DFT results

ScCo3B2 in P6/mmm / r²SCAN / calculated density: 6.68 g/cm3 / energy relative to the most stable decomposition products: 7 meV atom⁻¹ / cohesive energy: 5.56 eV per atom / electronic DOS g(E_F): 0.33 per eV per atom
AgCs in P-43m, #215 / PBE / average volume per atom: 51.0 Å3/atom
Er4InSb5 in R-3m, #166 / r²SCAN (remark: 4f levels left out) / calculated VBM–CBM gap: 0.00 eV
Au2CdSiTe4 in I222, #23 / r²SCAN+rVV10 / calculated minimum direct band gap: 0.51 eV
Cl2STe7 in P1, #1 / HSE06 / calculated VBM–CBM gap: 1.35 eV
BHf2Lu2S3 in P-3m1, #164, no spin / PBE / shear elastic modulus: 79 GPa / Young's modulus (Y): 193 GPa
CsCuTe4 in P2_12_12_1, #19 / HSE06 / calculated minimum direct band gap: 1.64 eV
elpasolite Cs2F6InK / HSE06 / net magnetic moment μ: 0.00 Bohr magnetons per atom
titanium dioxide-II in Pbcn, #60 / r²SCAN+U / calculated density: 4.31 g/cm3 / energy relative to the most stable decomposition products: 6 meV atom⁻¹; vs experiment: density = 4.35 g/cm³ (α-PbO2 type, theoretical density from unit cell)
CsF5Fe in P4/m, #83 / r²SCAN linear response / Curie-Weiss temperature from linear response: -307 K
Cu2GdNi in R-3m, #166 / PBE / maximum on-site magnetic moment: 6.97 μB / spontaneous magnetization: 0.00 T / spin polarization ratio at the Fermi energy (absolute value): 0.0 %
As2BaBeLi2 in C2/m, #12 / HSE06 / calculated VBM–CBM gap: 1.53 eV
CrCs2F4 in Immm, #71 / r²SCAN+U / calculated density: 4.72 g/cm3
K2Fe2Cr3O9 in P-3m1 / r²SCAN+U / maximum on-site magnetic moment: 3.67 μB / spontaneous magnetization: 0.00 T / spin polarization ratio at the Fermi energy (absolute value): 0.0 % / energy of the lowest non-ferromagnetic order relative to the ferromagnetic state: -109 meV per magnetic atom
Sb4SeS5 in P1 / HSE06 / calculated VBM–CBM gap: 1.97 eV
AuCuGd in Imm2, #44 / r²SCAN / average volume per atom: 20.0 Å3/atom
CaMn6P4 in P-6m2, #187 / PBE / calculated density: 5.82 g/cm3 / energy relative to the most stable decomposition products: 21 meV atom⁻¹ / cohesive energy: 4.19 eV per atom / electronic DOS g(E_F): 0.66 per eV per atom
Cr2O6Si in P4_2/mnm, #136 / r²SCAN+U / average volume per atom: 8.9 Å3/atom
B3O6V in P-1, #2 / r²SCAN+U / calculated density: 2.57 g/cm3
NiSc in Pm-3m, #221 / PBE / calculated density: 5.41 g/cm3 / energy relative to the most stable decomposition products: -60 meV atom⁻¹ / cohesive energy: 4.95 eV per atom / electronic DOS g(E_F): 0.70 per eV per atom
Cs2CuSbBr6 in Fm-3m / HSEsol / average volume per atom: 31.8 Å3/atom
CrNbF6 in P4/mmm / r²SCAN+U / average volume per atom: 15.9 Å3/atom; vs experiment: CrNbF6 (I4/mmm): volume = 16.22 Å³/atom (293 K, diffraction)
IrPt2V in Cmcm, #63 / r²SCAN / formation energy from the elements: -0.45 eV per atom
beta-arsenic telluride in R-3m, #166 / r²SCAN+rVV10 / average volume per atom: 28.3 Å3/atom; vs experiment: As2Te3 (C2/m): volume = 28.45 Å³/atom (diffraction)